DFT results

DFT (PBEsol) gives Hf₂TiN₃ (space group P-3m1) ((0001) in-plane biaxial strain of -1.5%) an electronic DOS in a window of about ±0.2 eV centered on the Fermi energy of 0.329 states/eV per atom, an energy difference ΔE with respect to the unstrained lattice of 7.592 meV atom⁻¹ and a mean in-plane normal stress in the tension-positive convention of -7.432 GPa.
DFT (PBEsol) gives Ge3Si3N8 (space group P-6) (-0.75% biaxial strain in the (0001) plane) a lattice parameter a of 7.804 Å, a lattice constant c of 3.017 Å, a crystallographic density Dx of 4.322 g/cm^3, an average nearest-neighbor distance of 1.766 Å, a min. Ge–1NN distance of 1.829 Å and a maximum distance from Ge to its first-shell neighbors of 1.858 Å.
rev-vdW-DF2 predicts that TaSbF (space group P3m1) has a cell volume per atom of 19.1 Å3/atom.
DFT (PBEsol) gives a sheet of SnPtS4 (+2% biaxial strain in its plane) an ionization potential of 6.37 eV.
DFT-LDA predicts that B2 CsAu (at a pressure of 1 GPa) has an electron effective mass of 0.22 m_0.
In experiments on GaN (P63mc), the volume is 11.52 Å³/atom (diffraction). AM05 predicts that wurtzite GaN (space group P6₃mc) has a cell volume per atom of 11.5 Å3/atom.
r2SCAN meta-GGA predicts that SrCoSi₂O₆ (space group C2/c) has a largest local spin magnetic moment μ_spin of 2.710 Bohr magnetons.
In the lab, SrAl2Si2 (P-3m1) at ambient pressure shows a = 4.183, c = 7.41 Å (single crystal, 90 K, single-crystal diffraction). r2SCAN meta-GGA gives SrAl₂Si₂ (space group P-3m1) (at a pressure of 1.5 GPa) a lattice parameter a of 4.161 Å, a lattice constant c of 7.373 Å, a crystallographic density Dx of 2.971 g/cm^3, an average nearest-neighbor distance of 2.639 Å, a min. Si–1NN distance of 2.511 Å and a maximum distance from Si to its first-shell neighbors of 2.563 Å.
r2SCAN meta-GGA gives cubic BaTiO₃ (space group Pm-3m) (uniaxial ε_[111] = +3%, ε⊥ = 0) an energy difference ΔE with respect to the unstrained lattice of 11.64 meV atom⁻¹ and an axial stress under uniaxial loading (tensile positive) of 9.903 GPa.
DFT (PBE) gives CdZnO2 (space group P3m1) (+1.5% biaxial strain in the (0001) plane) (remark: doubtful: the gap is so narrow that the bands may be crossed or inverted) a computed energy band gap of 0.06 eV.
rev-vdW-DF2 predicts that a free-standing 2D crystal of GeSb₂Se₄ (in-plane strain: +1.2%, biaxial) (remark: doubtful) has a work function φ of 5.15 eV.
DFT (PBE) gives AgCuSn (space group I4mm) (at 8 GPa) a cell volume per atom of 16.9 Å3/atom.
PW91 predicts that InAuAlAs₃ (space group Cm) (cell parameters taken from InGaAlAs₃) has a computed energy band gap of 0.00 eV.
Measurements on unstrained NiFe (alloy, Fm-3m) find a saturation moment per atom of 1.64 μB (magnetic induction). WC gives L10 NiFe (space group P4/mmm) ((100) in-plane biaxial strain of +3%) a magnetic moment of 1.59 Bohr magnetons per atom.
DFT (PBE) predicts that Ta₃Mn₃Al₂ (space group R3m) (remark: doubtful) has a crystallographic density Dx of 10.84 g/cm^3, an average nearest-neighbor distance of 2.589 Å, a lattice parameter a of 4.333 Å, a lattice constant c of 21.53 Å and an average distance from the Ta site to its 8 nearest neighbors of 2.691 Å.
SevenNet-0 (machine-learned potential) predicts that LiCuSi (space group P-62m) (remark: without LO-TO splitting) has a highest-frequency Γ mode without LO–TO splitting of 413 cm⁻¹.